First-principles data

Within rSCAN, rhombohedral potassium niobate (R3m) (-1% uniaxial strain along [0001]) is found to have a calculated VBM–CBM gap of 2.78 eV. Within PBEsol, Sn2SSe (R-3m) (on the lattice of Pb2SSe) is found to have a calculated VBM–CBM gap of 0.00 eV. hexagonal diamond silicon (+1% biaxial strain in the (10-10) plane, other dimensions held) was studied in SCC-DFTB (tight binding), where its calculated VBM–CBM gap equals 0.99 eV. Measurements on unstrained Si (4-layer polytype, P63/mmc) find a band gap of 1.2 eV (optical transmission). Within PBE0@PBE, GeSiN2O (Cc) is found to have a calculated VBM–CBM gap of 5.96 eV. Within GW (G₀W₀@PBE), vacancy-ordered double perovskite cesium hexachlorostannate (Fm-3m) is found to have a calculated VBM–CBM gap of 5.26 eV. In the lab, it shows an optical gap of 4.4 eV (cubic vacancy-ordered perovskite, powder, optical absorption). Within PBEsol, Pt4SiGe3 (Pm) (+1% biaxial strain in the (001) plane) is found to have a calculated VBM–CBM gap of 0.00 eV. magnesium germanium nitride (MgGeN2) (R-3m) (on the lattice of MgSnN2) was studied in PBE, where its calculated VBM–CBM gap equals 0.77 eV. In experiments on MgGeN2 (Pna21), the band gap is 4.28 eV (film, optical transmittance). Within PBE, tantalum trialuminide (TaAl3) (Imm2) is found to have a calculated VBM–CBM gap of 0.00 eV. In the lab, TaAl3 (I4/mmm) shows a band gap of 0 eV (metallic, no gap). Fe6Co5Ni (Cmmm) (+0.5% biaxial strain in the (001) plane) was studied in r2SCAN, where its calculated VBM–CBM gap equals 0.00 eV. Within HSE06@PBE, wurtzite aluminum nitride is found to have a calculated VBM–CBM gap of 5.39 eV. In experiments on it, the band gap is 6.1 eV (direct). Within PBE, NdNi2Ge2 (I4/mmm) is found to have a calculated VBM–CBM gap of 0.00 eV. Within PBE, CoNiSi4 (P4/mmm) (-0.8% uniaxial strain along [100]) is found to have a calculated VBM–CBM gap of 0.00 eV.